Calculated properties

compound & space group & case & functional & atomic volume [A^3/atom] & expt. \\
\hline
Ce₂O₆Zr & Immm & - & CHGNet 0.3.0 (machine-learned potential) & 12.8 & - \\
AlGa₂N₃ & P6₃mc & - & GGA-PBEsol & 11.1 & - \\
orthorhombic perovskite O₃SrZr & Pnma & uniaxial strain ε = -3% along [010] & r²SCAN & 13.7 & unstrained O3SrZr (Pnma): volume 13.79 Å³/atom (diffraction) \\
CuNiPdSn & F-43m & - & GGA-PBE & 14.8 & - \\